[rev-vdW-DF2] Zr2GeN [P63/mmc]: formation energy = -1.3 eV per atom
[DFT (PBEsol)] Ge₂SeS₂ [Cc] (remark: doubtful: a reported test of magnetic order or of stability may not show what is said of it): mean electronic relative permittivity = 6.679
[DFT (PBEsol)] PtYP₂ [I-4m2] (remark: without LO-TO splitting): highest zone-center phonon = 439 cm⁻¹
[mBJ] hexagonal germanium(IV) oxide: calculated smallest direct gap = 6.212 eV; vs measured: band gap = 6.6 eV (hexagonal, quartz type)
[DFT (PBEsol)] AlFeCo₂ [Fm-3m], biaxial ε∥ = -2%, (001) plane: magnetic moment = 1.2 μB per atom; vs measured: unstrained AlFeCo2 (Fm-3m): saturation moment per atom = 1.32 μB (low temperature compared to Tc, SQUID magnetometry)
[HSE06 hybrid DFT] AlHfSc₂C [P4/mmm] (remark: doubtful: it includes the strain energy of another functional's geometry): formation energy = -0.7 eV per atom
[DFT (PBEsol)] ordered In₀.₄Ga₀.₆Sb [I-4m2]: shear modulus (Hill average) = 25.23 GPa, Young's modulus (Hill average) = 64.27 GPa, elastic constant C11 = 84.43 GPa, elastic constant C12 = 21.57 GPa, elastic constant C13 = 35.67 GPa, elastic constant C33 = 71.46 GPa
[DFT (PBEsol)] niobyl phosphate [P4/nmm], biaxial ε∥ = +0.8%, (100) plane (remark: without LO-TO splitting): highest zone-center phonon = 1144 cm⁻¹
[DFT (PBEsol)] AlCdB₄ [P6/mmm]: density of states within about 0.2 eV of the Fermi level = 0.155 states/eV per atom
[r2SCAN meta-GGA] B5Bi2As2Sb [R3m] (remark: without LO-TO splitting): highest zone-center phonon = 666 cm⁻¹
[PET-OMAD-S (machine-learned potential)] In3Al4P7 [R3m], +3.6% uniaxial strain along [1-100]: volume = 23 Å³ per atom
[PET-OMAD-S (machine-learned potential)] VNO [I4₁md]: lowest optical phonon at the zone centre (negative if imaginary) = -256.7 cm⁻¹
[MACE-MPA-0 (machine-learned potential)] ordered Ti₀.₅Zr₀.₅Cu [P4mm]: elastic constant C44 = 70.92 GPa, Poisson's ratio (Hill average) = 0.317, longitudinal speed of sound in a polycrystal = 5.169 km/s, transverse speed of sound in a polycrystal = 2.675 km/s, elastic Debye temperature = 353.7 K
[TPSS] LiNaSe [P4₂/mmc]: electron effective mass = 0.26 electron masses
[DFT (PBEsol)] RhRb₃H₆ [Fm-3m], -0.8% [110] uniaxial strain: lowest optical phonon at the zone centre (negative if imaginary) = 76.40 cm⁻¹, mean electronic relative permittivity = 3.563, long-wavelength refractive index (mean over directions) = 1.888
[DFT (PBEsol)] ThHfCl₈ [I-4m2], biaxial ε∥ = +1%, (110) plane: energy relative to the unstrained cell = 0.790 meV/atom, mean in-plane stress, positive in tension = 0.510 GPa
[HSE12s] molybdenum triboride [R-3m], biaxial ε∥ = +0.8%, (0001) plane: density of states within about 0.2 eV of the Fermi level = 0.098 states/eV per atom, energy relative to the unstrained cell = 2.264 meV/atom, mean in-plane stress, positive in tension = 5.070 GPa
[WC] Cd₃STe₂ [P-3m1], cell parameters taken from Ca₃STe₂: calculated band gap = 0.0 eV
[DFT (PBEsol)] KLi2F3 [I4/mmm]: static dielectric constant = 9
[PET-MAD-S 1.6 (machine-learned potential)] Cd2Hg2SSe3 [Pm]: formation energy = -0.5 eV per atom
[PET-OMAD-S (machine-learned potential)] layered hexagonal MoMgN₂, biaxial ε∥ = +4.5%, (10-10) plane: lowest optical phonon at the zone centre (negative if imaginary) = 97.44 cm⁻¹
[mBJ] LiFeZrSnO6 [R3] (remark: not the ground state): electron effective mass = 2.17 electron masses
[HSE06+D3(BJ)] Pt₂SnHfSe₈ [P2/m], +1.2% [100] uniaxial strain: volume = 22 Å³ per atom
[HSE06 hybrid DFT] PtMo [P4/mmm]: volume = 15 Å³ per atom
[HSE12s] indium monophosphide [P6₃/mmc], at p = 2 GPa: volume = 20 Å³ per atom; vs measured: InP (F-43m) at ambient pressure: volume = 25.41 Å³/atom (diffraction)
[r2SCAN meta-GGA] L12 Pt₃Cr (remark: without LO-TO splitting): highest zone-center phonon = 210 cm⁻¹
[DFT (PBEsol)] Al₂YLa [P4/mmm]: volume = 25 Å³ per atom
[rVV10] NbO2At [Cmcm]: lowest optical phonon at the zone centre (negative if imaginary) = -114.8 cm⁻¹
[HSEsol] Nb₄Ta₃ [I4/mmm], biaxially strained by +1.5% in the (110) plane, cell otherwise fixed: calculated band gap = 0.0 eV
[SevenNet-l3i5 (machine-learned potential)] GaAg₈ [I4/mmm] (remark: without LO-TO splitting): highest zone-center phonon = 133 cm⁻¹
[r²SCAN+rVV10] KNa2AsS4 [I-42m]: electron effective mass = 0.71 electron masses
[r2SCAN meta-GGA] boron trisulfide [Cmc2₁], +1% [100] uniaxial strain: longest distance from B to its first shell of neighbours = 1.985 Å, mean transverse strain = -0.145 %